Simulation summary

Calculations on ilmenite-type MnGeO3 with r2SCAN yield a calculated band-gap energy of 2.01 eV.
Calculations on HfNb4C2N3 (space group R3m) (at 16 GPa) with PBEsol yield an atomic volume of 10.4 Å^3/atom.
Calculations on orthorhombic MgSiN2 (space group No. 33) with PBEsol yield a heat of formation of -1.28 eV/atom.
Calculations on Hg2SSe (space group No. 156) (uniaxial strain ε = -1% along [0001]) with vdW-DF yield an E_strain of 0.472 meV/atom and an applied uniaxial stress (σ > 0 for tension) of -0.520 GPa.
Calculations on W4S5Se3 (space group No. 8) (uniaxial strain ε = -0.5% along [001]) with GFN1-xTB (tight binding) yield a calculated band-gap energy of 1.59 eV.
Calculations on W2Mo2SSe7 (space group No. 156) (ε_biax = -1.5% in the (0001) plane, all other strains zero) with PBE+D3(BJ) yield a nearest-neighbor distance averaged over all atoms of 2.501 Å, a minimum first-shell coordination distance d_min of W of 2.412 Å and a distance from W to its farthest first-shell neighbor of 2.531 Å.
Calculations on InGaSe2 (space group I222) with r2SCAN yield an atomic volume of 26.1 Å^3/atom.
Calculations on SrHfO3 (space group P4/mbm) (+1.5% uniaxial strain along [110], other dimensions held) with GLLB-SC yield a calculated minimum direct band gap of 6.912 eV. In experiments on SrHfO3 (Pnma), the band gap is 6.1 eV (film, spectroscopic ellipsometry).
With PBEsol, we obtain for AlGaP2 (space group No. 156) a static dielectric constant ε0 of 11.6.
Calculations on γ-CuBr (space group F-43m) with GFN1-xTB (tight binding) yield an atomic volume of 24.5 Å^3/atom. Experimentally, CuBr (F-43m) has a volume of 23.03 Å³/atom (diffraction).
With WC, we obtain for alpha-Sn (space group No. 227) a DOS at the Fermi level of 0.078 states/eV per atom.
Calculations on Al8P3As5 (space group R3m) (+2% biaxial strain in the (0001) plane, other dimensions held) with PBEsol yield a nearest-neighbor distance averaged over all atoms of 2.438 Å, a minimum first-shell coordination distance d_min of As of 2.475 Å and a distance from As to its farthest first-shell neighbor of 2.477 Å.
With PBE, we obtain for Co2TiRuSi8 (space group No. 25) (same cell size and shape as Co2NiRuSi8) a density of electronic states g(E) within roughly 0.4 eV on either side of the Fermi level of 0.391 states/eV per atom.
With PBEsol, we obtain for ZrCd2 (space group I4/mmm) (+3% biaxial strain in the (001) plane) an atomic volume of 20.9 Å^3/atom.
Calculations on K2InBiI6 (space group No. 225) with PBEsol yield an a of 12.33 Å, a calculated density of 4.118 g/cm³, a nearest-neighbor distance averaged over all atoms of 3.319 Å, a minimum first-shell coordination distance d_min of I of 3.050 Å and a distance from I to its farthest first-shell neighbor of 3.117 Å.
Calculations on CoNi2Si6 (space group No. 139) (ε_biax = +1% in the (110) plane, all other strains zero) with LDA yield a density of electronic states g(E) within roughly 0.2 eV on either side of the Fermi level of 0.179 states/eV per atom.
With SevenNet-0+D3(BJ) (machine-learned potential), we obtain for AlPb2NbO6 (space group No. 25) (remark: without LO-TO splitting) an ω_max(Γ) of 679 cm⁻¹.
With PBE, we obtain for Hf2ZrTiO8 (space group No. 25) ((001) plane strained biaxially by +2%) an atomic volume of 20.2 Å^3/atom.
Calculations on Pb2ZrTiO6 (space group P4mm) (-3.6% biaxial strain in the (100) plane) with PBE (remark: doubtful) yield a lattice constant c of 8.590 Å.
With SevenNet-l3i5+D3(BJ) (machine-learned potential), we obtain for ZnTlAlO4 (space group No. 160) a heat of formation of -1.73 eV/atom.
Calculations on BiSbSe3 (space group No. 160) with LDA yield an atomic volume of 26.4 Å^3/atom.
Calculations on Zn2SeTe (space group No. 156) (shear strain of +3% between the [1-100] and [0001] directions) with PBE yield a calculated minimum direct band gap of 0.547 eV. As measured, unstrained ZnSe0.5Te0.5 (alloy, F-43m) has a band gap of 2.3 eV.
With LDA, we obtain for K4Cl3Br (space group No. 47) an effective mass of electrons of 0.35 m_0.
With MACE-MPA-0+D3(BJ) (machine-learned potential), we obtain for SnGeSi2O8 (space group No. 47) (ε = +2.4% along [010], all other strain components zero) an E_strain of 8.091 meV/atom and an applied uniaxial stress (σ > 0 for tension) of 10.93 GPa.